Computed values

TiGe2O6 in P42/mnm, #136, temperature: 300, grain: 20 by Boltzmann equation in the hybrid HSE06 → mean lattice thermal conductivity at 300 K by the Boltzmann equation in HSE06 17.90 W/(m K), lattice thermal conductivity in its worst direction at 300 K by the Boltzmann equation in HSE06 16.20 W/(m K), ratio of the best direction's lattice thermal conductivity to the worst's at 300 K by the Boltzmann equation in HSE06 1.31, mean width of the phonons, as a share of their frequency, at 300 K by the Boltzmann equation in HSE06 1.66 %, share of the lattice thermal conductivity that is tunnelling between modes at 300 K by the Boltzmann equation in HSE06 4.22 %, mean lattice thermal conductivity in HSE06 at 300 K in grains of 20 nm 6.9 W/(m K)
CuMnF6 (copper manganese fluoride) in P-1, #2, temperature: 300 by Boltzmann equation in the hybrid HSE06 (remark: without scattering by spins) → mean lattice thermal conductivity at 300 K by the Boltzmann equation in HSE06 3.45 W/(m K), lattice thermal conductivity in HSE06 at 300 K in the worst direction 2.24 W/(m K), ratio of the lattice thermal conductivity in HSE06 at 300 K in the best direction to that in the worst 2
CuBe4CoO6 (copper beryllium cobalt oxide) in P-3m1, #164, temperature: 300 by Boltzmann equation in the hybrid HSE06 → mean lattice thermal conductivity at 300 K by the Boltzmann equation in HSE06 128.18 W/(m K), lattice thermal conductivity in its worst direction at 300 K by the Boltzmann equation in HSE06 45.20 W/(m K), ratio of the best direction's lattice thermal conductivity to the worst's at 300 K by the Boltzmann equation in HSE06 3.75, mean width of the phonons, as a share of their frequency, at 300 K by the Boltzmann equation in HSE06 0.29 %, share of the lattice thermal conductivity that is tunnelling between modes at 300 K by the Boltzmann equation in HSE06 0.38 %
Be3TeSe2 in Cc, #9, temperature: 300 by Boltzmann equation in the hybrid HSE06 → mean lattice thermal conductivity at 300 K by the Boltzmann equation in HSE06 42.71 W/(m K), lattice thermal conductivity in its worst direction at 300 K by the Boltzmann equation in HSE06 39.10 W/(m K), ratio of the best direction's lattice thermal conductivity to the worst's at 300 K by the Boltzmann equation in HSE06 1.16, mean width of the phonons, as a share of their frequency, at 300 K by the Boltzmann equation in HSE06 0.21 %, share of the lattice thermal conductivity that is tunnelling between modes at 300 K by the Boltzmann equation in HSE06 0.30 %
KCuO2 (potassium copper oxide) in Pmmm, #47, temperature: 300 by Boltzmann equation in the hybrid HSE06 → mean lattice thermal conductivity at 300 K by the Boltzmann equation in HSE06 10.90 W/(m K), lattice thermal conductivity in HSE06 at 300 K in the worst direction 2.44 W/(m K), ratio of the lattice thermal conductivity in HSE06 at 300 K in the best direction to that in the worst 11.3, mean width of the phonons, as a share of their frequency, in HSE06 at 300 K 4.1 %, share of the lattice thermal conductivity that is tunnelling between modes at 300 K by the Boltzmann equation in HSE06 2.61 %
HfZrTa2O9 (hafnium zirconium tantalum oxide) in Pm, #6, temperature: 300 by Boltzmann equation in the hybrid HSE06 → mean lattice thermal conductivity at 300 K by the Boltzmann equation in HSE06 7.26 W/(m K), lattice thermal conductivity in HSE06 at 300 K in the worst direction 2.37 W/(m K), ratio of the lattice thermal conductivity in HSE06 at 300 K in the best direction to that in the worst 4.7, mean width of the phonons, as a share of their frequency, in HSE06 at 300 K 2.3 %, share of the lattice thermal conductivity that is tunnelling between modes at 300 K by the Boltzmann equation in HSE06 9.73 %
ordered Ge0.125Si0.875O2 in Cmmm, #65, temperature: 300 by Boltzmann equation in the hybrid HSE06 → mean lattice thermal conductivity at 300 K by the Boltzmann equation in HSE06 50.30 W/(m K), lattice thermal conductivity in its worst direction at 300 K by the Boltzmann equation in HSE06 34.59 W/(m K), ratio of the best direction's lattice thermal conductivity to the worst's at 300 K by the Boltzmann equation in HSE06 2.30, mean width of the phonons, as a share of their frequency, at 300 K by the Boltzmann equation in HSE06 0.53 %
TiGe7O16 in Cmmm, #65, temperature: 300 by Boltzmann equation in the hybrid HSE06 → mean lattice thermal conductivity at 300 K by the Boltzmann equation in HSE06 28.37 W/(m K), lattice thermal conductivity in HSE06 at 300 K in the worst direction 26.1 W/(m K), ratio of the best direction's lattice thermal conductivity to the worst's at 300 K by the Boltzmann equation in HSE06 1.24, mean width of the phonons, as a share of their frequency, at 300 K by the Boltzmann equation in HSE06 1.13 %
orthorhombic BiVO4, temperature: 300 by Boltzmann equation in the hybrid HSE06 → mean lattice thermal conductivity at 300 K by the Boltzmann equation in HSE06 1.20 W/(m K), lattice thermal conductivity in its worst direction at 300 K by the Boltzmann equation in HSE06 0.66 W/(m K), ratio of the best direction's lattice thermal conductivity to the worst's at 300 K by the Boltzmann equation in HSE06 2.38, mean width of the phonons, as a share of their frequency, in HSE06 at 300 K 7.1 %, share of the lattice thermal conductivity that is tunnelling between modes in HSE06 at 300 K 47 %; vs measured: BiVO4 (C2/c): thermal conductivity 1.74 W/(m K) (polycrystal, 96% dense, 295 K, laser flash diffusivity with DSC heat capacity)
Al2O3 (aluminum oxide) in Cmc21, #36, temperature: 300 by Boltzmann equation in the hybrid HSE06 → mean lattice thermal conductivity at 300 K by the Boltzmann equation in HSE06 31.84 W/(m K), lattice thermal conductivity in HSE06 at 300 K in the worst direction 24.3 W/(m K), ratio of the best direction's lattice thermal conductivity to the worst's at 300 K by the Boltzmann equation in HSE06 1.54, mean width of the phonons, as a share of their frequency, at 300 K by the Boltzmann equation in HSE06 0.71 %, share of the lattice thermal conductivity that is tunnelling between modes at 300 K by the Boltzmann equation in HSE06 0.98 %; vs measured: Al2O3 (R-3c): thermal conductivity 30 W/(m K) (300 K)
Zn3Si2O7 in C2221, temperature: 300 by Boltzmann equation in the hybrid HSE06 → mean lattice thermal conductivity at 300 K by the Boltzmann equation in HSE06 12.04 W/(m K), lattice thermal conductivity in its worst direction at 300 K by the Boltzmann equation in HSE06 10.60 W/(m K), ratio of the best direction's lattice thermal conductivity to the worst's at 300 K by the Boltzmann equation in HSE06 1.27, mean width of the phonons, as a share of their frequency, at 300 K by the Boltzmann equation in HSE06 1.34 %, share of the lattice thermal conductivity that is tunnelling between modes at 300 K by the Boltzmann equation in HSE06 2.14 %
Be3V2O8 (beryllium vanadium oxide) in C2, #5, temperature: 300 by Boltzmann equation in the hybrid HSE06 → mean lattice thermal conductivity at 300 K by the Boltzmann equation in HSE06 20.03 W/(m K), lattice thermal conductivity in HSE06 at 300 K in the worst direction 17.9 W/(m K), ratio of the best direction's lattice thermal conductivity to the worst's at 300 K by the Boltzmann equation in HSE06 1.22, mean width of the phonons, as a share of their frequency, at 300 K by the Boltzmann equation in HSE06 0.75 %, share of the lattice thermal conductivity that is tunnelling between modes at 300 K by the Boltzmann equation in HSE06 1.25 %
zircon LuVO4, temperature: 300 by Boltzmann equation in the hybrid HSE06 → mean lattice thermal conductivity at 300 K by the Boltzmann equation in HSE06 6.44 W/(m K), lattice thermal conductivity in its worst direction at 300 K by the Boltzmann equation in HSE06 6.03 W/(m K), ratio of the best direction's lattice thermal conductivity to the worst's at 300 K by the Boltzmann equation in HSE06 1.20, mean width of the phonons, as a share of their frequency, at 300 K by the Boltzmann equation in HSE06 2.25 %, share of the lattice thermal conductivity that is tunnelling between modes at 300 K by the Boltzmann equation in HSE06 4.83 %; vs measured: thermal conductivity 7.5 W/(m K) (single crystal, along a, undoped, approximate literature average)
AuSi3C4As in P3m1, #156, temperature: 300 by Boltzmann equation in the hybrid HSE06 → mean lattice thermal conductivity at 300 K by the Boltzmann equation in HSE06 125.28 W/(m K), lattice thermal conductivity in its worst direction at 300 K by the Boltzmann equation in HSE06 44.17 W/(m K), ratio of the best direction's lattice thermal conductivity to the worst's at 300 K by the Boltzmann equation in HSE06 3.75, mean width of the phonons, as a share of their frequency, at 300 K by the Boltzmann equation in HSE06 0.24 %, share of the lattice thermal conductivity that is tunnelling between modes at 300 K by the Boltzmann equation in HSE06 0.06 %
Zn7O6S in R3, temperature: 300 by Boltzmann equation in the hybrid HSE06 → mean lattice thermal conductivity at 300 K by the Boltzmann equation in HSE06 21.96 W/(m K), lattice thermal conductivity in HSE06 at 300 K in the worst direction 21.8 W/(m K), ratio of the best direction's lattice thermal conductivity to the worst's at 300 K by the Boltzmann equation in HSE06 1.02, mean width of the phonons, as a share of their frequency, at 300 K by the Boltzmann equation in HSE06 1.16 %, share of the lattice thermal conductivity that is tunnelling between modes at 300 K by the Boltzmann equation in HSE06 1.65 %
BC2N in R3m, #160, temperature: 300, grain: 20 by Boltzmann equation in the hybrid HSE06 → mean lattice thermal conductivity at 300 K by the Boltzmann equation in HSE06 1168.60 W/(m K), lattice thermal conductivity in its worst direction at 300 K by the Boltzmann equation in HSE06 1037.01 W/(m K), ratio of the best direction's lattice thermal conductivity to the worst's at 300 K by the Boltzmann equation in HSE06 1.19, mean width of the phonons, as a share of their frequency, at 300 K by the Boltzmann equation in HSE06 0.03 %, share of the lattice thermal conductivity that is tunnelling between modes at 300 K by the Boltzmann equation in HSE06 0.02 %, mean lattice thermal conductivity in HSE06 at 300 K in grains of 20 nm 63.4 W/(m K)
Sc2O2S in P-3m1, #164, temperature: 300, grain: 20 by Boltzmann equation in the hybrid HSE06 → mean lattice thermal conductivity at 300 K by the Boltzmann equation in HSE06 14.29 W/(m K), lattice thermal conductivity in its worst direction at 300 K by the Boltzmann equation in HSE06 10.94 W/(m K), ratio of the best direction's lattice thermal conductivity to the worst's at 300 K by the Boltzmann equation in HSE06 1.46, mean width of the phonons, as a share of their frequency, at 300 K by the Boltzmann equation in HSE06 1.26 %, share of the lattice thermal conductivity that is tunnelling between modes at 300 K by the Boltzmann equation in HSE06 1.48 %, mean lattice thermal conductivity in HSE06 at 300 K in grains of 20 nm 6.7 W/(m K)
MgPtO3 (magnesium platinum oxide) in R3c, #161, temperature: 300 by Boltzmann equation in the hybrid HSE06 → mean lattice thermal conductivity at 300 K by the Boltzmann equation in HSE06 41.52 W/(m K), lattice thermal conductivity in its worst direction at 300 K by the Boltzmann equation in HSE06 38.05 W/(m K), ratio of the best direction's lattice thermal conductivity to the worst's at 300 K by the Boltzmann equation in HSE06 1.27, mean width of the phonons, as a share of their frequency, at 300 K by the Boltzmann equation in HSE06 0.60 %, share of the lattice thermal conductivity that is tunnelling between modes at 300 K by the Boltzmann equation in HSE06 0.54 %
kyanite-type Al2GeO5 in P-1, #2, temperature: 300 by Boltzmann equation in the hybrid HSE06 → mean lattice thermal conductivity at 300 K by the Boltzmann equation in HSE06 20.67 W/(m K), lattice thermal conductivity in its worst direction at 300 K by the Boltzmann equation in HSE06 18.31 W/(m K), ratio of the best direction's lattice thermal conductivity to the worst's at 300 K by the Boltzmann equation in HSE06 1.27, mean width of the phonons, as a share of their frequency, at 300 K by the Boltzmann equation in HSE06 0.84 %, share of the lattice thermal conductivity that is tunnelling between modes at 300 K by the Boltzmann equation in HSE06 3.15 %
Cs4Cu2Cd5S8 (cesium copper cadmium sulfide) in C2, #5, temperature: 300 by Boltzmann equation in the hybrid HSE06 → mean lattice thermal conductivity at 300 K by the Boltzmann equation in HSE06 0.41 W/(m K), lattice thermal conductivity in its worst direction at 300 K by the Boltzmann equation in HSE06 0.26 W/(m K), ratio of the best direction's lattice thermal conductivity to the worst's at 300 K by the Boltzmann equation in HSE06 1.92, mean width of the phonons, as a share of their frequency, in HSE06 at 300 K 5.7 %, share of the lattice thermal conductivity that is tunnelling between modes in HSE06 at 300 K 42 %
SrSnIr2O6 (strontium tin iridium oxide) in C2/m, #12, temperature: 300 by Boltzmann equation in the hybrid HSE06 → mean lattice thermal conductivity at 300 K by the Boltzmann equation in HSE06 12.21 W/(m K), lattice thermal conductivity in HSE06 at 300 K in the worst direction 2.82 W/(m K), ratio of the lattice thermal conductivity in HSE06 at 300 K in the best direction to that in the worst 6.4, mean width of the phonons, as a share of their frequency, in HSE06 at 300 K 0.9 %, share of the lattice thermal conductivity that is tunnelling between modes at 300 K by the Boltzmann equation in HSE06 2.33 %
Bi2Ti2O7 in P21, temperature: 300 by Boltzmann equation in the hybrid HSE06 → mean lattice thermal conductivity at 300 K by the Boltzmann equation in HSE06 1.33 W/(m K), lattice thermal conductivity in its worst direction at 300 K by the Boltzmann equation in HSE06 1.03 W/(m K), ratio of the best direction's lattice thermal conductivity to the worst's at 300 K by the Boltzmann equation in HSE06 1.75, mean width of the phonons, as a share of their frequency, at 300 K by the Boltzmann equation in HSE06 6.01 %, share of the lattice thermal conductivity that is tunnelling between modes at 300 K by the Boltzmann equation in HSE06 64.66 %
Al2CS in I-42d, temperature: 300 by Boltzmann equation in the hybrid HSE06 → mean lattice thermal conductivity at 300 K by the Boltzmann equation in HSE06 62.62 W/(m K), lattice thermal conductivity in its worst direction at 300 K by the Boltzmann equation in HSE06 60.30 W/(m K), ratio of the best direction's lattice thermal conductivity to the worst's at 300 K by the Boltzmann equation in HSE06 1.12, mean width of the phonons, as a share of their frequency, at 300 K by the Boltzmann equation in HSE06 0.30 %
ZnBeVBO6 in C2, temperature: 300, grain: 20 by Boltzmann equation in the hybrid HSE06 → mean lattice thermal conductivity at 300 K by the Boltzmann equation in HSE06 11.98 W/(m K), lattice thermal conductivity in its worst direction at 300 K by the Boltzmann equation in HSE06 9.89 W/(m K), ratio of the best direction's lattice thermal conductivity to the worst's at 300 K by the Boltzmann equation in HSE06 1.54, mean width of the phonons, as a share of their frequency, at 300 K by the Boltzmann equation in HSE06 1.49 %, share of the lattice thermal conductivity that is tunnelling between modes at 300 K by the Boltzmann equation in HSE06 1.97 %, mean lattice thermal conductivity in HSE06 at 300 K in grains of 20 nm 3.8 W/(m K)
Y2O2Te in C2/c, #15, temperature: 300 by Boltzmann equation in the hybrid HSE06 → mean lattice thermal conductivity at 300 K by the Boltzmann equation in HSE06 5.14 W/(m K), lattice thermal conductivity in HSE06 at 300 K in the worst direction 2.51 W/(m K), ratio of the lattice thermal conductivity in HSE06 at 300 K in the best direction to that in the worst 2.7, mean width of the phonons, as a share of their frequency, in HSE06 at 300 K 1.8 %, share of the lattice thermal conductivity that is tunnelling between modes at 300 K by the Boltzmann equation in HSE06 4.50 %
Ba6CeO8 (barium cerium oxide) in Fm-3m, #225, temperature: 300 by Boltzmann equation in the hybrid HSE06 → mean lattice thermal conductivity at 300 K by the Boltzmann equation in HSE06 1.56 W/(m K), lattice thermal conductivity in its worst direction at 300 K by the Boltzmann equation in HSE06 1.56 W/(m K), ratio of the best direction's lattice thermal conductivity to the worst's at 300 K by the Boltzmann equation in HSE06 1.00, mean width of the phonons, as a share of their frequency, at 300 K by the Boltzmann equation in HSE06 7.47 %, share of the lattice thermal conductivity that is tunnelling between modes at 300 K by the Boltzmann equation in HSE06 24.02 %
ordered BeSe0.2S0.8 in I-4m2, #119, temperature: 300 by Boltzmann equation in the hybrid HSE06 → mean lattice thermal conductivity at 300 K by the Boltzmann equation in HSE06 78.23 W/(m K), lattice thermal conductivity in its worst direction at 300 K by the Boltzmann equation in HSE06 42.77 W/(m K), ratio of the best direction's lattice thermal conductivity to the worst's at 300 K by the Boltzmann equation in HSE06 2.24, mean width of the phonons, as a share of their frequency, at 300 K by the Boltzmann equation in HSE06 0.29 %, share of the lattice thermal conductivity that is tunnelling between modes at 300 K by the Boltzmann equation in HSE06 0.24 %
Cu3OF4 in C2/c, #15, temperature: 300 by Boltzmann equation in the hybrid HSE06 (remark: without scattering by spins) → mean lattice thermal conductivity at 300 K by the Boltzmann equation in HSE06 4.57 W/(m K), lattice thermal conductivity in its worst direction at 300 K by the Boltzmann equation in HSE06 1.89 W/(m K), ratio of the best direction's lattice thermal conductivity to the worst's at 300 K by the Boltzmann equation in HSE06 4.08
2H-SiC in P63mc, #186, temperature: 300 by Boltzmann equation in the hybrid HSE06 → mean lattice thermal conductivity at 300 K by the Boltzmann equation in HSE06 529.90 W/(m K), lattice thermal conductivity in its worst direction at 300 K by the Boltzmann equation in HSE06 481.70 W/(m K), ratio of the best direction's lattice thermal conductivity to the worst's at 300 K by the Boltzmann equation in HSE06 1.15, mean width of the phonons, as a share of their frequency, at 300 K by the Boltzmann equation in HSE06 0.13 %, share of the lattice thermal conductivity that is tunnelling between modes at 300 K by the Boltzmann equation in HSE06 0.01 %; vs measured: SiC (4H, P63mc): thermal conductivity 4.9 W/(cm K) (very high purity, lightly n-type)
Al2S3 (aluminum sulfide) in Cmc21, #36, temperature: 300 by Boltzmann equation in the hybrid HSE06 → mean lattice thermal conductivity at 300 K by the Boltzmann equation in HSE06 10.87 W/(m K), lattice thermal conductivity in HSE06 at 300 K in the worst direction 8.70 W/(m K), ratio of the best direction's lattice thermal conductivity to the worst's at 300 K by the Boltzmann equation in HSE06 1.53, mean width of the phonons, as a share of their frequency, at 300 K by the Boltzmann equation in HSE06 0.95 %, share of the lattice thermal conductivity that is tunnelling between modes at 300 K by the Boltzmann equation in HSE06 1.47 %